## strontium manganese arsenide (SrMn2As2) (No. 164), at the lattice parameters of SrMn2P2
GGA-PBEsol results
electronic density of states near the Fermi level (within about 0.2 eV): 0.669 states/eV per atom
degree of spin polarisation around E_F: 26.17 %
maximum atom-resolved spin moment: 1.907 μ_B
measured: unstrained SrMn2As2 (trigonal CaAl2Si2-type, P-3m1): ordered moment 3.6 μB (for Mn, neutron diffraction)

## Pd-Pt-Al compound Pd2PtAl (No. 123)
GGA-PBEsol results
electronic density of states near the Fermi level (within about 0.2 eV): 0.456 states/eV per atom
Fermi-surface average of v_F: 6.891 10⁵ m/s
Voigt–Reuss–Hill shear modulus: 66.40 GPa
Hill Young's modulus E_H: 180.1 GPa
elastic stiffness coefficient c11: 296.1 GPa
elastic stiffness coefficient c12: 138.3 GPa

## yttrium palladium phosphide (YPd2P2) (No. 123)
LAK results
electronic density of states near the Fermi level (within about 0.2 eV): 0.408 states/eV per atom

## Ni2Ga2Sn (P-3m1), -4.5% biaxial strain in the (0001) plane, other dimensions held
LDA results
electronic density of states near the Fermi level (within about 0.2 eV): 0.228 states/eV per atom
strain energy E_s: 64.32 meV atom⁻¹
average in-plane stress (tensile positive): -17.67 GPa

## Ti2ZnGe (P4/mmm)
r²SCAN+rVV10 results
electronic density of states near the Fermi level (within about 0.2 eV): 0.608 states/eV per atom
Fermi-surface average of v_F: 4.248 10⁵ m/s

## Zr2Ti3VO2 (Imm2), -3.6% uniaxial strain along [010]
WC results
electronic density of states near the Fermi level (within about 0.2 eV): 0.644 states/eV per atom

## A15 Mo3Sn (Pm-3n)
TM results
electronic density of states near the Fermi level (within about 0.2 eV): 0.594 states/eV per atom

## Zn-Ti-Rh compound Zn3TiRh4 (No. 123)
r²SCAN results
electronic density of states near the Fermi level (within about 0.2 eV): 0.344 states/eV per atom

## Ni6BSn2 (No. 225)
r²SCAN results
electronic density of states near the Fermi level (within about 0.2 eV): 0.623 states/eV per atom

## Ba-Ca-Zn compound BaCa3Zn2 (No. 99), at the lattice parameters of BaSr3Zn2
PBEsol+SOC results
remark: doubtful
electronic density of states near the Fermi level (within about 0.2 eV): 0.960 states/eV per atom

## magnesium scandium selenide (MgSc2Se) (No. 166)
MS2 results
electronic density of states near the Fermi level (within about 0.2 eV): 0.753 states/eV per atom
Fermi-surface average of v_F: 3.412 10⁵ m/s

## La-Ag compound LaAg5 (No. 216)
r²SCAN results
electronic density of states near the Fermi level (within about 0.2 eV): 0.547 states/eV per atom
mean ρ_0 × λ over crystal directions: 33.07 10⁻¹⁶ Ω m²